K2(HF)4(HF2)F (P21/c): theory against experiment

Volume
- calculated, DFT (r2SCAN): 11.84 Å³/atom
- experiment: 12.23 Å³/atom (diffraction)